Computed values

CsRbSe in P4/nmm, tetragonal | DFT (r2SCAN) | average electron effective mass: 0.33 mₑ
ZrWSe4 in P2/m | r2SCAN+rVV10 | N(E) within ~0.2 eV of E$_F$: 0.524 states/eV per atom | G$_H$: 29.16 GPa | VRH Young's modulus: 70.51 GPa | Poisson's ratio from the Hill-averaged bulk and shear moduli: 0.209
CuGe$_2$MnSc in I-4m2, tetragonal | DFT (r2SCAN) | shear sound speed (polycrystalline): 2.648 km s⁻¹ | θ$_D$ from elastic constants: 347.8 K
MgAg6Al in P4/mmm | DFT-PBEsol | minimum optical phonon frequency ω$_{min}$ at the Γ point (imaginary modes negative): 59.13 cm⁻¹ | phonon resistivity ρ$_{ph}$ perpendicular to c at T = 300 K: 5.924 μΩ·cm | ρ$_{ph}$(300 K) along c: 4.830 μΩ·cm | electron-phonon mass enhancement parameter λ: 0.267 | electron mean free path (EMFP) at 300 K: 19.01 nm
In$_4$LaY in F-43m, cubic | DFT (r2SCAN) | formation energy per atom: -0.55 eV atom⁻¹
NiCu4Sn in F-43m, on the lattice of AuCu4Sn | DFT-PBEsol | mean NN distance: 2.585 Å | average of the 16 shortest interatomic distances from the Ni site: 2.907 Å
LiO$_2$Sc in P6$_3$/mmc, hexagonal | rigid-ion Morse (force field) | minimum optical phonon frequency ω$_{min}$ at the Γ point (imaginary modes negative): -98.76 cm⁻¹
YInOSe2 in P4/nmm | hybrid DFT (HSE06) | calculated energy gap: 1.65 eV
BaSi$_2$ in P6/mmm, hexagonal, -3% equibiaxial strain in (11-20) | MS-B86bl | N(E) within ~0.2 eV of E$_F$: 0.535 states/eV per atom | ⟨v$_F$⟩: 5.689 10⁵ m/s | average in-plane stress (tensile positive): -3.524 GPa
CoRh$_3$ in Pm-3m, cubic | OFR2 | calculated energy gap: 0.00 eV
Pd$_3$S in Cmcm, orthorhombic | DFT-PBEsol | lattice parameter along the a axis: 7.322 Å | lattice parameter b: 5.340 Å | cell length c: 6.201 Å | density: 9.623 g/cc | mean NN distance: 2.301 Å; vs measured: Pd3S (orthorhombic high-temperature phase, Ama2): density = 9.57 g/cm³ (quenched, X-ray)
Co$_3$V in Pm-3m, cubic | DFT-PBEsol | V/N: 10.4 A^3/atom; vs measured: Co3V (P6/mmm): volume = 11.21 Å³/atom (diffraction)